Computed values

Formula  Symmetry  expt.  Functional  Result
Mn4CuO8  C2/m  -  r2SCAN+U  saturation magnetization 1.00 T
KFeTiSe3  P21/m  -  DFT-r2SCAN  saturation magnetization 0.24 T; DOS spin polarization at EF -99 %
Ni2Fe  C2/m  Ni2Fe (alloy, Fm-3m): saturation moment per atom 1.444 μB (2 K, SQUID)  DFT-r2SCAN  saturation magnetization 1.54 T; DOS spin polarization at EF -64 %
Cr2Mn2Li3O8  P-1  -  r2SCAN+U  saturation magnetization 0.58 T
Ag2PbMnBr8  P2/m  -  r2SCAN+U+rVV10  saturation magnetization 0.11 T; DOS spin polarization at EF 65 %
PtMgCa2Ba  P4/mmm  -  DFT-r2SCAN  saturation magnetization 0.051 T; DOS spin polarization at EF 19 %
U2EuCaO8  R-3m  -  DFT-r2SCAN  saturation magnetization 0.52 T; DOS spin polarization at EF 100 %
Au6Pd5Fe  Immm  -  DFT-r2SCAN  saturation magnetization 0.25 T; DOS spin polarization at EF -39 %
Sc3NbCo8  R3m  -  DFT-r2SCAN  saturation magnetization 0.60 T; DOS spin polarization at EF -32 %
CoFeTi2  P4/mmm  -  DFT-r2SCAN  saturation magnetization 0.21 T; DOS spin polarization at EF 53 %
NiCo2Zr6  Immm  -  DFT-r2SCAN  saturation magnetization 0.059 T; DOS spin polarization at EF 14 %
Cu2IBr4  P1  -  r2SCAN+rVV10  saturation magnetization 0.058 T; DOS spin polarization at EF -99 %
Ni9Fe2Mn  P4/mmm  -  DFT-r2SCAN  saturation magnetization 1.45 T; DOS spin polarization at EF -38 %
VLi2Rb3F9  C2/m  -  r2SCAN+U  saturation magnetization 0.053 T
MnCu2BaBr8  C2/m  -  r2SCAN+U+rVV10  saturation magnetization 0.098 T
UB2C  R-3m  -  DFT-r2SCAN  saturation magnetization 0.18 T; DOS spin polarization at EF 6 %
Mn2Ge  P-62m  -  DFT-r2SCAN  saturation magnetization 1.73 T; DOS spin polarization at EF -61 %
CoFe2Ti3  P4/mmm  -  DFT-r2SCAN  saturation magnetization 0.16 T; DOS spin polarization at EF 55 %
CaNi3(CO3)4  R32  -  r2SCAN+U  saturation magnetization 0.12 T
Ga2Ni9Ta  P4/mmm  -  DFT-r2SCAN  saturation magnetization 0.070 T; DOS spin polarization at EF -74 %
Zr4C2S  R-3m  -  DFT-r2SCAN  saturation magnetization 0.028 T; DOS spin polarization at EF 74 %
AuCs4F  Cmcm  -  DFT-r2SCAN  saturation magnetization 0.017 T; DOS spin polarization at EF 38 %
V2AgS4  C2/m  -  DFT-r2SCAN  saturation magnetization 0.27 T; DOS spin polarization at EF 100 %
InHfY2N  P4/mmm  -  DFT-r2SCAN  saturation magnetization 0.091 T; DOS spin polarization at EF 15 %